DFT results

PbGe2Te3 [#8] / r2SCAN (remark: doubtful) / average electronic part of the relative permittivity 22.33 / directionally averaged long-wavelength refractive index 4.726
La2PdCuZn4 [#38] / PBEsol / θ_D from the mean sound velocity 243.0 K
Ca2AsH [P-3m1] / LDA (remark: without LO-TO splitting) / highest Γ-point phonon frequency 505 cm^-1
GeH3Cl [Cmc21] / rev-vdW-DF2 / V/N 15.9 A^3/atom
MgZnPb2Br8 [#12], -3% uniaxial strain along [010] / r2SCAN+D3(BJ) / cell length a 12.63 Å / unit cell dimension b 7.745 Å / unit-cell edge length c 9.440 Å / ρ_calc 5.262 g/cm^3 / mean nearest-neighbor separation 2.720 Å / shortest center-to-vertex distance in the Mg coordination polyhedron 2.689 Å
B2AsSb [#115] / CAM-B3LYP / theoretical min. direct gap 4.275 eV
V2Al [Cmcm], +2% biaxial strain in the (010) plane / r2SCAN+D3(BJ)-ATM / theoretical energy band gap 0.00 eV
ordered Ga0.5Al0.5N [#166], +4.5% shear strain between [0001] and [1-100] / PBEsol on HSE06 bands+SOC / directionally averaged electron mobility at room temperature 468.6 cm²/Vs / 300 K hole mobility μ_p, avg. over crystal directions 46.06 cm²/Vs [lab value: Ga0.5Al0.5N (alloy, P63mc): electron mobility 33.6 cm²/(V s) (film, doped, 1.4e+18 carriers per cm³, 295 K, Hall mobility, van der Pauw Hall effect); Ga0.5Al0.5N (alloy, wurtzite, P63mc): hole mobility 2.7 cm²/(V s) (film, 2.2e+17 carriers per cm³, p-type, Mg-doped, on AlN/sapphire template)]
Co2NiCu3Sn6 [#148], at 4 GPa / N12 / density of states N(E) averaged over approximately E_F ± 0.4 eV 0.526 states/eV per atom
Rb2ZnCl4 [#139] / vdW-DF-cx / polycrystalline shear modulus in the Voigt-Reuss-Hill approximation 12.12 GPa / Young's modulus (Voigt–Reuss–Hill average) 31.68 GPa / elastic tensor component C11 53.58 GPa / elastic tensor component C12 11.53 GPa / elastic tensor component C13 15.78 GPa
BaSiSe3 [#12] / r2SCAN+D4 (remark: doubtful) / harmonic average of the effective mass of holes over crystal directions 0.958 m0
Mg3ZnZr4Rh4 [#107] / r2SCAN / heat of formation -0.55 eV/atom
ZrTiAg2In2 [P-4m2] / PET-MAD-S 1.6 (machine-learned potential) / V/N 22.0 A^3/atom
Cs2CdO2 [#139] / HSE06 / theoretical energy band gap 2.94 eV
Rh2ZnB2 [#139] / PBEsol / resistivity ρ at 300 K 11.9 μΩ cm
Ga3Al3P2Sb4 [#156], -1.5% uniaxial strain along [11-20] / PBEsol / E_strained − E_unstrained 1.428 meV/atom / uniaxial stress (+ tensile, − compressive) -1.294 GPa
Na4AuHCl2 [#10] / r2SCAN / heat of formation -1.09 eV/atom
La4Pt2Si5Ge [Fmm2] / r2SCAN / ρ_calc 7.211 g/cm^3 / mean nearest-neighbor separation 2.673 Å / cell length a 8.466 Å / unit cell dimension b 8.758 Å / unit-cell edge length c 14.40 Å / avg. distance from Ge to its 3 NNs 2.488 Å
Sr2SH2 [#139] / PBEsol / theoretical min. direct gap 2.585 eV
BaScIn2 [P4/mmm] / HSE06 (remark: without LO-TO splitting) / highest Γ-point phonon frequency 162 cm^-1
HfS [#216] / MS1 / heat of formation -0.72 eV/atom
RhPd2Sn [#123] / r2SCAN (remark: without LO-TO splitting) / highest Γ-point phonon frequency 212 cm^-1
BaSrCa4P4 [C2/m] / HSE06 / theoretical energy band gap 2.25 eV
BaAl2TiO6 [#148] / PBEsol / static dielectric constant 18.6